Benchmark for Heusler Co2NbAl (Fm-3m)

Net moment. Calculations give 0.498 μB/atom with PBEsol, 0.5 μB/atom with r2SCAN, 0.597 μB/atom with HSE12s, 0.489 μB/atom with AM05+SOC, 0.435 μB/atom with LDA, 0.5 μB/atom with GAM, 0.501 μB/atom with HSE06, 0.5 μB/atom with TM, 0.462 μB/atom with AM05, 0.5 μB/atom with r2SCAN+rVV10, 0.5 μB/atom with vdW-DF2, 0.5 μB/atom with HSEsol, 0.499 μB/atom with optPBE-vdW and 0.5 μB/atom with PBE. Measurements give 0.338 μB (saturation moment per atom, L2_1) and 0.3375 μB (saturation moment per atom).

Lattice constant a. Calculations give 5.89 Å with PBEsol and 5.935 Å with r2SCAN. Experiment gives 5.946 Å (L2_1 (Heusler)) and 5.935 Å (298 K).